rVV10 gives HfS6SnZr [Cm, No. 8] an atomic volume of 23.4 Å³/atom.
LDA gives F6HfV [Fm-3m, No. 225] an atomic volume of 15.7 Å³/atom. In experiments on F6HfV (Fm-3m), the volume is 16.25 Å³/atom (diffraction).
PBEsol gives CsHI2 [I4/mcm, No. 140] an atomic volume of 40.6 Å³/atom.
LDA gives zinc blende CdTe (-1% biaxial strain in the (110) plane) an atomic volume of 33.2 Å³/atom. In experiments on unstrained CdTe (F-43m), the volume is 34.01 Å³/atom (diffraction).
mBEEF predicts that B3CsS5 [P1, No. 1] has an atomic volume of 24.6 Å³/atom.
PBEsol gives InSb2Ti6 [P-62m, No. 189] an atomic volume of 18.4 Å³/atom.
rev-vdW-DF2 gives As4Ca4CdZn [Cm, No. 8] an atomic volume of 24.5 Å³/atom.
PBEsol predicts that CrPd4 [I4/m, No. 87] (remark: not the ground state) has an atomic volume of 14.3 Å³/atom.
optB88-vdW predicts that AlGaN2 [R3m, No. 160] has an atomic volume of 11.1 Å³/atom.
r2SCAN+rVV10 predicts that Al6As5N [P31m, No. 157] has an atomic volume of 20.0 Å³/atom.
r2SCAN predicts that Be2S5Zn3 [R3m, No. 160] has an atomic volume of 17.5 Å³/atom.
r2SCAN+D3(BJ) predicts that O1-NiO2 [P-3m1] has an atomic volume of 9.8 Å³/atom.
PET-MAD-S 1.6 (machine-learned potential) gives TiNbGeC [P63mc] an atomic volume of 13.7 Å³/atom.
PBEsol gives KRhSe2 [R-3m, No. 166] an atomic volume of 22.3 Å³/atom.
SCAN+rVV10 predicts that 211 MAX phase AlCTa2 (+1.2% biaxial strain in the (10-10) plane) has an atomic volume of 14.2 Å³/atom.
r2SCAN predicts that Al2As4Ga5Sb3 [R3m, No. 160] (-1.5% biaxial strain in the (10-10) plane) has an atomic volume of 24.9 Å³/atom.
r2SCAN-L gives Ga2IrSc [Cmcm, No. 63] (at 6 GPa) an atomic volume of 16.0 Å³/atom.
non-SCC DFTB (tight binding) gives 27R-CSi (+3% uniaxial strain along [1-100]) an atomic volume of 10.8 Å³/atom. As measured, unstrained CSi (27-layer polytype, R3m) has a volume of 10.34 Å³/atom (diffraction).
r2SCAN+SOC predicts that Ti2Sn [P63/mmc] has an atomic volume of 18.1 Å³/atom. Experiment gives Ti2Sn (P63/mmc) a volume of 17.81 Å³/atom (diffraction).
LDA predicts that β-Sn [I4_1/amd, No. 141] has an atomic volume of 26.0 Å³/atom. As measured, it has a volume of 27.05 Å³/atom (diffraction).
rVV10 gives Ge2SSe3Sn2 [Pm, No. 6] an atomic volume of 26.2 Å³/atom.
HSE06 gives HgPb4STe4 [R3m, No. 160] an atomic volume of 41.9 Å³/atom.
PBEsol predicts that GaNbO4 [F-43m, No. 216] has an atomic volume of 25.0 Å³/atom. When GaNbO4 (C2) is measured, the volume is 12.59 Å³/atom (diffraction).
PET-OMat-S+D3(BJ) (machine-learned potential) predicts that F6NS2Sb [C2/m, No. 12] (at 3 GPa) has an atomic volume of 14.8 Å³/atom.
rev-vdW-DF2 gives As2SSe2 [R-3m, No. 166] (-0.75% biaxial strain in the (0001) plane) an atomic volume of 22.2 Å³/atom.
PET-MAD-S 1.6 (machine-learned potential) gives Hf3Pd8Zr [Immm, No. 71] an atomic volume of 16.9 Å³/atom.
SevenNet-0+D3(BJ) (machine-learned potential) gives N2OZr2 [I4/mmm, No. 139] an atomic volume of 18.0 Å³/atom.
rVV10 gives InTi2Zn [P4/mmm, No. 123] an atomic volume of 17.5 Å³/atom.
r2SCAN+D3(BJ) gives In2Sc3P4N [Cm] an atomic volume of 18.5 Å³/atom.
r2SCAN+SOC gives IrPSb [P2_1/c, No. 14] (+1.5% biaxial strain in the (001) plane) an atomic volume of 19.1 Å³/atom.
r2SCAN+SOC predicts that GePt2Si [Pmc2_1, No. 26] has an atomic volume of 15.7 Å³/atom.
HSE06 predicts that CoGaNiTi [I-4m2, No. 119] (at 4 GPa) has an atomic volume of 11.9 Å³/atom.